First-principles data

| formula | space group | functional | volume [Å³ per atom] | experimental value |
|---|---|---|---|---|
| GaMg2 | P-62c | PBE | 20 | volume = 20.15 Å³/atom (diffraction) |
| LiKTe | P4/nmm | r2SCAN+rVV10 | 29 | volume = 30.12 Å³/atom (diffraction) |
| InGeI3 | Pnma | r2SCAN+rVV10 | 36 | - |
| CoCuKF6 | P4/nmm | r2SCAN+U | 14 | - |